| Formula | Symmetry | Case | Theory | Remark | Result | lab value |
|---|---|---|---|---|---|---|
| Pr2SnS5 | Pbam | - | DFT (r2SCAN) | - | volume 22.4 Å³/atom | volume 21.63 Å³/atom (293 K, diffraction) |
| Cs<sub>2</sub>Zn<sub>3</sub>TeS<sub>3</sub> | P2<sub>1</sub>/c | - | HSEsol | - | magnetic moment 0.00 μB/atom | - |
| LiReN2 | P63/mmc | - | DFT (r2SCAN) | - | formation energy -0.67 eV/atom | - |
| Cs<sub>2</sub>WF<sub>6</sub> | P-3m1 | - | r2SCAN+U | - | formation energy -2.99 eV/atom | - |
| Fe3Pd | R-3m | - | DFT (r2SCAN) | - | density 8.83 g/cm³; cohesive energy 4.53 eV/atom; states at Fermi level 0.48 per eV per atom | - |
| LiFeRuI<sub>6</sub> | P312 | - | r2SCAN+U+rVV10 | - | volume 31.2 Å³/atom | - |
| CsMnCl4 | P4/mbm | transition: Néel | PBE force theorem | - | Curie-Weiss temperature by the force theorem 309 K; magnon bandwidth by the force theorem 90 meV | - |
| Cr3Si | Pm-3n | no spin | DFT (r2SCAN) | - | volume 11.2 Å³/atom | Cr3Si (Pm-3n): volume 11.81 Å³/atom (diffraction) |
| LiCo<sub>3</sub>S<sub>4</sub> | I-42m | - | DFT (r2SCAN) | - | magnetic moment 0.25 μB/atom | - |
| TaB<sub>4</sub> | Cmcm | - | DFT (r2SCAN) | - | magnetic moment 0.00 μB/atom | - |
| NaF | Cmmm | - | DFT (r2SCAN) | - | density 2.75 g/cm³; cohesive energy 3.90 eV/atom | NaF (Fm-3m): cohesive energy 182 kcal/mol; NaF (phase not stated): density 2790 kg/m³, or 2.79 g/cm³ (single crystal, cubic m3m) |
| Pa2Mo2O11 | Cmm2 | - | DFT (r2SCAN) | - | volume 23.2 Å³/atom | - |
| CsLuO<sub>2</sub> | P6<sub>3</sub>/mmc | - | a fit to the RPA's screening (on r2SCAN's bands) | - | inverse range of the screening 1.40 Å⁻¹ | - |
| Se | C2/c | - | r2SCAN+D3 | - | formation energy 0.17 eV/atom | Se (amorphous): formation enthalpy 5 kJ/mol (relative to trigonal Se) |
| RbKO | P4/nmm | - | hybrid DFT (HSE06) | - | calculated least direct gap 2.99 eV | - |
| NiMnFeF6 | Cm | - | r2SCAN+U | - | density 4.21 g/cm³ | - |
| B<sub>2</sub>Se<sub>2</sub>S | Cmcm | - | vdW-DF3-opt2 | - | calculated excess of a free layer's least direct gap over its band gap 0.00 eV; depth of a free layer's highest filled level below the vacuum's 6.15 eV; step in the vacuum level across a free layer 0.00 eV; calculated excess of a free layer's band gap over the crystal's 1.30 eV; net moment of a free layer 0 μB per nm² | - |
| PtSnBr6 | R3 | - | rev-vdW-DF2 | - | formation energy -0.45 eV/atom | - |
| LaBN<sub>2</sub> | R-3m | - | DFT-PBE | - | density 4.36 g/cm³; energy above competing phases 76 meV/atom; cohesive energy 6.53 eV/atom | - |
| V2Fe5 | P6/mmm | - | DFT-PBE | - | volume 11.6 Å³/atom | - |
| Mn3Fe3Si2 | Im-3m | - | DFT-PBE | - | density 7.03 g/cm³; energy above competing phases 97 meV/atom; cohesive energy 4.69 eV/atom; states at Fermi level 0.58 per eV per atom | - |
| IrSiSb | Pmn2<sub>1</sub> | - | DFT (r2SCAN) | - | formation energy -0.37 eV/atom | - |
| Na<sub>2</sub>Be<sub>5</sub>P<sub>4</sub> | P-4m2 | - | DFT (r2SCAN) | - | formation energy -0.44 eV/atom | - |
| Cs2Cr3S4 | Fmm2 | - | DFT-PBE | - | formation energy -0.81 eV/atom | - |
| Ba2CrOsO6 | P63mc | transition: Curie | PBE force theorem, Monte Carlo | - | Curie temperature by the force theorem 713 K | - |
| Sr<sub>2</sub>Gd<sub>3</sub>Mg<sub>4</sub> | I4/mmm | - | DFT-PBE | - | formation energy -0.07 eV/atom | - |
| YRhPtSnSi | P4/nmm | pair: Pt Rh | PET-MAD scaled to r2SCAN, in a cluster expansion on structures that the potential relaxed and DFT didn't | or higher | temperature of full disorder by a learned potential's cluster expansion, scaled to DFT 4000 K | - |
| Zr<sub>2</sub>OsPt | Cmcm | spin polarization neglected | DFT (r2SCAN) | - | formation energy -0.85 eV/atom | - |
| CdZnB4S8 | P-4 | - | DFT (r2SCAN) | - | formation energy -0.56 eV/atom | - |
| VF<sub>2</sub> | P2<sub>1</sub>2<sub>1</sub>2 | - | r2SCAN+U | the magnetic order is undecided | largest atomic moment 2.29 μB; magnetisation 0.00 T; lead of parallel spins over the best other order -29 meV per magnetic atom | - |
| Cs<sub>2</sub>(OH)Cl | P2<sub>1</sub>/m | - | r2SCAN+rVV10 | - | volume 27.3 Å³/atom | - |
| RbTl2Cr3Se6 | C2/m | - | r2SCAN fit to orders, mean field | - | mean-field Curie temperature by the fit to orders 320 K | - |